Simulation summary

ferruccite (NaBF₄) in Cmcm, no. 63; GGA-PBE; lattice parameter along the a axis: 6.975 angstrom; unit-cell parameter c: 6.959 angstrom; theoretical density: 2.363 g/cm³; mean NN distance: 1.573 angstrom [experimental value: a = 6.837, b = 6.262, c = 6.792 Å (diffraction, on the paper's own axes), density = 2.47 g/cm³ (orthorhombic)]
ThRu₂ in Fd3̄m, no. 227, (001) biaxial strain, ε = +2%; AM05 (remark: doubtful: the average over energy may be far from the value at the Fermi level itself, and can even change the other way); density of states N(E) averaged over approximately EF ± 0.2 eV: 1.213 states/eV per atom
Ir₂Ni₆TaSi₃ in Pm, no. 6; LDA (remark: doubtful: it includes the strain energy of another functional's geometry); enthalpy of formation: -0.51 eV per atom
AlB2P3 in P3m1, -1% uniaxial strain along [0001]; PET-OMAD-S (machine-learned potential); cell volume per atom: 14.1 A^3/atom
CoBr₂, sheet, constrained to the CoCl₂ lattice; GGA-PBEsol; magnetic moment: 0.96 Bohr magnetons per atom
SrPbZr₂O₆ in Pmm2, no. 25; r²SCAN (remark: doubtful: it includes the strain energy of another functional's geometry); enthalpy of formation: -3.19 eV per atom
TaVSe₅ in Pm, no. 6, (001) biaxial strain, ε = +1%; PBE+D3(BJ) (remark: doubtful: the gap is so narrow that the bands may be inverted); conduction-band effective mass: 1.59 m₀
Zn4SSe2Te in Cm; PET-OMAD-S (machine-learned potential); bulk modulus B0: 61 GPa
MnCo₃PtNi₃ in P4̄m2, no. 115; vdW-DF-cx; density of states N(E) averaged over approximately EF ± 0.2 eV: 1.507 states/eV per atom; spin polarization near the Fermi level: -20.94 %; highest spin moment of any atom: 2.642 μ_B
CdIn₂HfO₆ in P6̄m2, no. 187; r2SCAN+D3(BJ); density of states N(E) averaged over approximately EF ± 0.2 eV: 0.103 states/eV per atom
K₂ZrWO₆ in P4/mmm, no. 123; r²SCAN; cell volume per atom: 13.3 A^3/atom
Ru₄PdNi₃Si₄ in Pm, no. 6, uniaxial [010] strain of +1%, laterally clamped; r²SCAN; mean NN distance: 2.366 angstrom; d_min(Ru–first shell): 2.323 angstrom; maximum first-shell bond length around ruthenium: 2.942 angstrom